How well do first-principles methods describe Bi2MoO6 (Pbca)?

Volume
- experiment: 13.62 Å³/atom (diffraction)
- calculated, r2SCAN: 13.29 Å³/atom